First-principles data

ScZr4TiGe4 (space group P4/m)
functional: r²SCAN
electronic density of states near the Fermi level (within about 0.2 eV): 0.850 states/eV per atom
polycrystalline shear modulus in the Voigt-Reuss-Hill approximation: 81.98 GPa
Hill Young's modulus E_H: 202.3 GPa
c11: 228.4 GPa
c12: 74.72 GPa
c13: 80.95 GPa

UPdGa (space group P-62m)
functional: HSE
computed electronic band gap: 0.0 eV

InGaS3 (space group P61), (0001) in-plane biaxial strain of -1%
functional: HSE
computed E_g (direct): 3.282 eV
strain energy E_s: 1.067 meV/atom
average of the two in-plane principal stresses (tension taken as positive): -0.649 GPa
measured: unstrained InGaS3 (P61): band gap = 2.73 eV (imaging spectroscopic ellipsometry)

Mn2Ge4SeTe5 (space group C2/m)
functional: GGA-PBEsol
remark: not the ground state
mean distance d_avg of the 6 nearest atoms from the Mn site: 2.818 Å